Computed values

formula; symmetry; case; expt.; functional; remark; result
KNa3Pt4As4S8; P1; -; -; r2SCAN; -; "density-of-states mass of the electrons 1.43 mₑ; density-of-states mass of the holes 1.83 mₑ; mean hole mass in r2SCAN 1.23 mₑ; electrons' least distance to the next band, among the states near their edge 0.04 eV; electron mass in the lightest direction 0.47 mₑ; electron mass in the heaviest direction 1.36 mₑ"
wurtzite MgS; P63mc; -; -; r2SCAN; -; theoretical least direct gap 4.15 eV
Y₃GaS₆; Cmc2₁; -; band gap 2.88 eV (powder, optical absorption edge); HSE06; -; theoretical band gap 3.09 eV
Li₂PbO₂; P-1; (010)-oriented surface; -; r2SCAN; -; surface energy 0.27 J/m²
Ba₇Al₂Se₉; P312; -; -; r2SCANh; -; magnetic moment 0.00 μB per atom
Ti₂₁N₂₃; P4/mmm; -; -; r2SCAN; -; formation energy -1.84 eV per atom
Ca₆SnO₈; Fm-3m; -; -; HSE06; -; theoretical band gap 4.92 eV
Mn9Si2B8; Immm; -; -; r2SCAN; the magnetic order is undecided; magnetic moment 0.48 μB per atom
B1 magnesium oxide; -; -; -; r2SCAN's harmonic phonons, and in part a learned potential's expansion of a structure that it relaxed and DFT didn't; -; "zero-point shift of the gap, with r2SCAN's phonons -683 meV; shift of the gap at 300 K from the static crystal's, with r2SCAN's phonons -791 meV; change of the gap with temperature near 300 K, with r2SCAN's phonons -0.811 meV/K"
Y2CdSe4; Cmc21; (130) surface; -; r2SCAN+rVV10; -; ionization energy 5.25 eV
Sr₂AlSi₂O₆N; P-42₁m; -; -; PBEsol, at the ground state's structure; -; estimated depth of Ce³⁺'s 5d level below the conduction band 0.49 eV
La₂YAlO₆; Cmc2₁; -; -; r2SCAN+rVV10; -; magnetic moment 0.00 μB per atom
Pt2B; P-3m1; (01-11) surface; -; vdW-DF-cx; -; work function 5.53 eV
Mn₅Si; C2/m; (11-1)-oriented surface; -; r2SCAN; -; surface energy 1.86 J/m²
TlBa₆Sr₆(O₂)₁₃; P-1; -; -; r2SCAN; -; "density 5.28 g/cm³; energy above competing phases 61 meV/atom; cohesive energy 4.46 eV/atom"
ordered Ta₀.₅Nb₀.₅N; P-6m2; -; -; r2SCAN; -; "density 11.58 g/cm³; energy above competing phases 16 meV/atom; cohesive energy 7.33 eV/atom; states at Fermi level 0.04 per eV per atom"